Calculated properties

[PBEsol] orthorhombic ZnSiO3 [Ibam, #72]: enthalpy of formation = -2.28 eV/atom; vs experiment: ZnSiO3 (phase not stated): formation enthalpy -1260 kJ/mol (298 K)
[rVV10] monoclinic SnPt3Se8 [C2/m, #12]: wavenumber of the lowest-lying optical phonon at the Brillouin zone centre (negative if imaginary) = 30.09 1/cm
[MS-PBEl] tetragonal Zr3SnO8 [I-42m, #121]: enthalpy of formation = -2.92 eV/atom
[HSE06] rhombohedral Ca2MgN6C6O6 [R-3, #148]: enthalpy of formation = -1.21 eV/atom
[r²SCAN] BaCa2SeO6 [R-3], +2% biaxial strain in the (0001) plane: static relative permittivity = 14.2
[HSE06] tetragonal MgYIn2O [P4/mmm, #123]: DOS near EF (about ±0.4 eV) = 0.386 states/eV per atom, max. Γ phonon freq. (computed cell) = 367.9 1/cm
[PBEsol] MgCdZn2O4 [Pmm2]: CBM effective mass = 0.16 m_0
[PET-OMat-S (machine-learned potential)] Zr2Au [C2/m]: V/N = 21.3 Å³ per atom; vs experiment: Zr2Au (I4/mmm): volume 20.52 Å³/atom (diffraction)
[vdW-DF3-opt1] SrHfP2O8 [P-3] (remark: doubtful: this method may have relaxed the cell to another structure than the given one): V/N = 13.3 Å³ per atom
[PBEsol] monoclinic CaSb2S3O [Cm, #8]: V/N = 24.0 Å³ per atom
[MS-B86bl] tetragonal TaW2Mo3 [P4/mmm, #123]: V/N = 15.9 Å³ per atom
[PET-OMat-S (machine-learned potential)] tetragonal Sc2TiRh3 [P4/mmm, #123]: C44 = 53.99 GPa, ν_VRH = 0.370, isotropic aggregate VP = 5.104 km/s, vt (polycrystal) = 2.317 km/s, elastic-constant Debye temperature TD = 306.9 K